First-principles data

Crystal & Space group & Theory & Result & measured \\
\hline
α-GeSe & Pnma & OFR2 & a 10.833 Å; b 3.788 Å; lattice parameter c 4.501 Å & a = 10.818, b = 3.833, c = 4.388 Å (powder XRD, on the paper's own axes) \\
pyrite-type SiAs$_{2}$ & Pa$\bar{3}$, no. 205 & OFR2 & a 6.037 Å & a = 6.023 Å (diffraction) \\